Within PBE+U, Ca2LaVO6 [P21/c, no. 14] is found to have a largest spin moment on one atom of 0.000 μB.
Within GGA-PBEsol, GeSi5N8 [Pm, no. 6] is found to have a mean electron effective mass of 0.47 m_e.
lonsdaleite (carbon) [P63/mmc, no. 194] (ε_biax = -0.8% in the (0001) plane) was studied in r²SCAN, where its energy relative to the unstrained cell equals 3.283 meV/atom and its mean in-plane stress, positive in tension equals -11.14 GPa.
Within GGA-PBE, SnGe4STe4 [R3m, no. 160] (+1.5% (11-20) biaxial strain, out-of-plane dimension fixed) (remark: doubtful) is found to have a hole mass (harmonic mean over directions) of 0.225 m_e.
Within r²SCAN, LiCaInF6 [P-31c, no. 163] (remark: doubtful: it includes the strain energy of another functional's geometry) is found to have a formation energy of -3.34 eV/atom.
Within PBE0@PBE, InAlN2 [P3m1, no. 156] (uniaxial strain ε = -3% along [0001]) is found to have a theoretical smallest direct gap of 2.913 eV. In experiments on Al0.5In0.5N (alloy, wurtzite, P63mc), the optical gap is 2.56 eV (film, sputtered on sapphire, degenerate n-type 10^20-10^21 cm-3, Burstein-Moss shifted).
GeSc4Te7 [P-3m1] was studied in rVV10, where its mean electron effective mass equals 0.69 m_e.
Within GGA-PBE, M'-yttrium orthotantalate [P2/c, no. 13] (under an applied pressure of 7.5 GPa) is found to have a theoretical band gap of 4.02 eV. Measurements on YTaO4 (P2/c) find an optical gap of 5.1 eV (at an unstated temperature, from absorption and luminescence, on a powder).
berthierite (FeSb2S4) [Pnma] (-2.4% uniaxial strain along [100], other dimensions held) was studied in PET-OMat-S (machine-learned potential), where its energy relative to the unstrained cell equals 2.407 meV/atom and its uniaxial stress, positive in tension equals -1.612 GPa.
Within HSE06@PBE, tantalum dioxide fluoride [P42/mmc, no. 131] (+3% (001) biaxial strain, out-of-plane dimension fixed) is found to have a theoretical band gap of 3.72 eV. In experiments on unstrained TaO2F (perovskite-type with empty A site, Pm-3m), the band gap is 4.1 eV (powder, diffuse reflectance).
Within GGA-PBE, CdZnW2O8 [P2, no. 3] is found to have a theoretical band gap of 2.91 eV.
BST 50/50 [P4/mmm, no. 123] was studied in PBEsol+U, where its mean electron effective mass equals 0.62 m_e.
Within PBE+U, cubic perovskite strontium titanium oxide (uniaxial strain ε = +1.6% along [111]) is found to have an energy relative to the unstrained cell of 2.634 meV/atom and a uniaxial stress, positive in tension of 4.265 GPa.
SnSi3Ge4 [P3m1] was studied in r²SCAN+rVV10, where its density of states within about 0.2 eV of the Fermi level equals 0.076 states/eV per atom.
Within DFT-LDA, Al2BP3 [P3m1, no. 156] is found to have a mean electron effective mass of 0.33 m_e.
WTeO6 [P4cc, no. 103] was studied in GGA-PBEsol, where its formation energy equals -1.53 eV/atom.
Within DFT-LDA, GaAl2N3 [Pm, no. 6] is found to have a mean electron effective mass of 0.28 m_e.
Within GGA-PBE, ferroselite (iron diselenide) (ε_biax = +1% in the (010) plane) is found to have a lattice constant a of 4.857 Å, a lattice constant b of 5.771 Å, a lattice constant c of 3.642 Å, a density of 6.956 g/cm³, a mean distance to the nearest neighbour of 2.375 Å and a shortest distance from Se to its first shell of neighbours of 2.375 Å. Experiment gives FeSe2 (Pnnm) a = 4.8, b = 5.782, c = 3.583 Å (diffraction, on the paper's own axes). Experiment gives unstrained FeSe2 (Pnnm) a density of 7.134 g/cm³ (300 K).
Within SevenNet-l3i5 (machine-learned potential), RuNiSi2 [P4/mmm, no. 123] is found to have a lowest optical phonon at the zone centre (negative if imaginary) of 122.0 cm⁻¹.
Within r²SCAN, TaMo2N3 [P-3m1, no. 164] (ε_biax = -0.75% in the (10-10) plane) is found to have a density of states within about 0.4 eV of the Fermi level of 0.399 states/eV per atom.
Within GGA-PBEsol, BVO4 [I-4, no. 82] (+1.6% strain along [110], no Poisson relaxation) is found to have a mean electron effective mass of 2.56 m_e.
Pb2SnTiO6 [Fm-3m, no. 225] was studied in GGA-PBE, where its bulk modulus equals 152 GPa.
Within PBE+D3(BJ)-ATM, MgZnO2 [P-4m2] (at 10 GPa) is found to have a volume of 11.2 Å³/atom.
GeZrO4 [P-4m2, no. 115] was studied in LDA+U, where its lowest optical phonon at the zone centre (negative if imaginary) equals -97.80 cm⁻¹.
ZnAl2 [I4/mcm, no. 140] was studied in GGA-PBE, where its density of states within about 0.2 eV of the Fermi level equals 0.360 states/eV per atom.
Within HSE06@PBE, InGaAl2O6 [R3] (+1.5% uniaxial strain along [1-100]) is found to have a theoretical smallest direct gap of 4.685 eV.
Within rSCAN, BaPbTi2O6 [P4/mmm, no. 123] (keeping the SrPbTi2O6 lattice) (remark: doubtful) is found to have a hole mass (harmonic mean over directions) of 0.836 m_e.
An isolated sheet of InGaS2 was studied in HSE03 (remark: doubtful), where its ionization energy equals 6.98 eV.
Ge2SbAlTe5 [P3m1, no. 156] (P3m1 atomic arrangement with 10% mixed pairs) was studied in rev-vdW-DF2, where its density of states within about 0.4 eV of the Fermi level equals 0.348 states/eV per atom and its energy relative to the P3m1 order with 20% unlike pairs equals 22.65 meV/atom.
gallium trifluoride [R-3c, no. 167] was studied in GGA-PBE, where its volume equals 12.5 Å³/atom. As measured, it has a volume of 11.77 Å³/atom (293 K, diffraction).
FePt2Ni [Pmmm, no. 47] was studied in GGA-PBE, where its density of states within about 0.2 eV of the Fermi level equals 1.012 states/eV per atom, its mean Fermi velocity equals 3.250 10⁵ m/s, its spin polarisation near the Fermi level equals -41.71 % and its largest spin moment on one atom equals 3.027 μB.
wurtzite magnesia [P63mc, no. 186] was studied in GGA-PBEsol, where its elastic constant C33 equals 105.4 GPa, its elastic constant C44 equals 61.56 GPa, its Poisson's ratio (Hill average) equals 0.339, its longitudinal speed of sound in a polycrystal equals 7.723 km/s, its transverse speed of sound in a polycrystal equals 3.812 km/s and its elastic Debye temperature equals 559.1 K. Measurements on MgO (Fm-3m) find a Debye temperature of 950 K (calorimetric, from low-temperature heat capacity). Measurements on MgO (rock salt, Fm-3m) find a Poisson's ratio of 0.18 (293 K), a longitudinal speed of sound of 9.71 km/s (polycrystal) and a transverse speed of sound of 6.051 km/s (298 K, Hill average from single-crystal constants, ultrasonic pulse).